monoclinic Ni3Fe2Mn (P2/m) by PET-OMat-S (machine-learned potential) -> shear modulus (Hill average) 66.98 GPa, Young's modulus (Hill average) 169.2 GPa, Poisson's ratio (Hill average) 0.263, longitudinal speed of sound in a polycrystal 5.008 km/s, transverse speed of sound in a polycrystal 2.839 km/s, elastic Debye temperature 417.4 K
trigonal PdK2C2 (P-3m1), neutral native K interstitial (K_i), 30-atom supercell, elemental reference states by PBEsol (remark: doubtful: it includes the strain energy of another functional's geometry) -> formation energy 0.42 eV
tetragonal LiKTe (P4/nmm), substitutional As on the Te site (As_Te), (001)-oriented, in-plane biaxial strain of -1%, 1 of 8 sites doped by PBE -> net spin moment of the cell 1 μB, largest spin moment on one atom 0.220 μB
monoclinic Sn3SSe5 (Cm) by PBE+D3(BJ) -> volume 25.0 Å³ per atom
Ru2CoPtSi8 (P2/m) by PBE -> density of states within about 0.4 eV of the Fermi level 0.431 states/eV per atom
rhombohedral BiPtY (R3m), substitutional Zn on the Pt site (Zn_Pt), doped with 25% zinc and biaxially strained by -1.5% in the (111) plane by LDA -> calculated gap between filled and empty levels 0.000 eV
MnFeNi (I4mm), (110) surface, 3.4 Å film by MACE-MPA-0 (machine-learned potential) -> surface energy 2.00 J/m²
(100)-oriented tetragonal ZrFe2Si2 surface (I4/mmm), slab thickness = 3.8 Å by PBE (remark: doubtful) -> density of states within about 0.2 eV of the Fermi level 1.296 states/eV per atom
(110)-oriented zincblende BP surface, slab thickness = 16.1 Å by r2SCAN+rVV10 -> calculated band gap 0.60 eV; vs lab value: bulk BP (F-43m): band gap = 2.0 eV (298 K)
trigonal Zn5MgO6 (P3m1), neutral vacancy on the O sublattice (V_O) (site 2 of 6), 36-atom supercell by HSE06@PBE -> calculated widest gap near the Fermi level 2.410 eV, calculated gap between filled and empty levels 2.410 eV
CdPt3 (Pm-3m), In substituting for Cd, 1 in 8 by PBEsol -> lattice constant a 3.983 Å, mean distance from the doped site to its 12 nearest neighbours 2.812 Å, change in volume per atom 0.139 %
rock-salt CsF (Fm-3m), Rb substituting for Cs, 1 in 16 by HSE06@PBE -> calculated widest gap near the Fermi level 7.372 eV, calculated gap between filled and empty levels 7.372 eV; vs lab value: undoped CsF (Fm-3m): band gap = 10.0 eV
(110)-oriented cubic ZnCuNi2 surface (Fm-3m), slab thickness = 8.0 Å by LDA (remark: doubtful: it includes the strain energy of another functional's geometry) -> surface energy 2.18 J/m²
rhombohedral Ti3N2 (R-3c) by r2SCAN -> lattice constant a 5.180 Å, lattice constant c 14.44 Å
tetragonal Ga2InPAs2 (I-4m2) by PBEsol -> lattice constant a 4.043 Å, lattice constant c 17.26 Å, density 5.122 g/cm³, mean distance to the nearest neighbour 2.452 Å, shortest distance between two atoms 2.403 Å
(110)-oriented tetragonal AgZn2Sr surface (P4/mmm), slab thickness = 12.1 Å by r2SCAN -> work function 2.92 eV
Sc3AlN4 (C2/m), neutral N vacancy (next to 1 Al and 5 Sc), 32-atom cell by r2SCAN -> mean outward shift of the defect site's first shell of neighbours 0.075 Å, largest shift of a host atom 0.123 Å
triclinic Ge2SnSiO8 (P1), neutral vacancy on the O sublattice (V_O) (site 2 of 8), 36-atom supercell, elemental reference states by r2SCAN -> formation energy 3.17 eV
tetragonal SrTiO3 (I4/mcm) by r2SCAN -> calculated band gap 2.31 eV; vs lab value: band gap = 3.25 eV (perovskite, single crystal, 8 K, time-gated photoluminescence)
(100)-oriented orthorhombic NiCoFe2 surface (Pmma), slab thickness = 3.5 Å by MACE-MPA-0 (machine-learned potential) -> surface energy 2.12 J/m²
orthorhombic GeSi3O8 (Pmmm), neutral native O interstitial (O_i), 36-atom supercell, elemental reference states by PBE (remark: doubtful: it includes the strain energy of another functional's geometry) -> formation energy 4.70 eV
In5Al2P7 (R3m), neutral O interstitial, 42-atom cell by PBE0@PBE -> calculated widest gap near the Fermi level 2.565 eV, calculated gap between filled and empty levels 2.565 eV
triclinic BiSb5Te9 (P1), neutral vacancy on the Sb sublattice (V_Sb) (site 5 of 5), 30-atom supercell by r2SCAN+D3(BJ) -> mean outward shift of the defect site's first shell of neighbours 0.005 Å, largest shift of a host atom 0.321 Å
(110)-oriented tetragonal Ru2TaTi surface (P4/mmm), slab thickness = 4.3 Å by PBEsol -> surface energy 2.46 J/m²
(11-20)-oriented trigonal AlGaInAs3 surface (P3m1), slab thickness = 6.2 Å by HSE06 -> calculated band gap 1.01 eV
tetragonal Sn2Au4K (I4/mcm) by PBE -> density of states within about 0.4 eV of the Fermi level 0.337 states/eV per atom
(010)-oriented orthorhombic GaIn2As2Sb surface (Imm2), slab thickness = 13.1 Å by PBEsol (remark: doubtful: it includes the strain energy of another functional's geometry) -> surface energy 0.55 J/m²
alpha-NiS by LDA -> volume 12.3 Å³ per atom; vs lab value: volume = 13.71 Å³/atom (300 K, diffraction)
(11-20)-oriented rhombohedral AgAu surface (R-3m), slab thickness = 7.3 Å by PET-OMat-S (machine-learned potential) -> surface energy 0.86 J/m²
GeSi2O6 (C2), Ga substituting for Si, 12.5% Ga by r2SCAN -> net spin moment of the cell 1 μB, largest spin moment on one atom 0.194 μB
ThWB4 (Cmmm), Ta substituting for W, 1 in 4 by r2SCAN -> lattice constant a 7.532 Å, lattice constant b 9.675 Å, lattice constant c 3.775 Å, mean distance from the doped site to its 11 nearest neighbours 2.464 Å, change in volume per atom 0.824 %
monoclinic Ti5HfN6 (C2/m) by MACE-MPA-0 (machine-learned potential) -> formation energy -1.78 eV per atom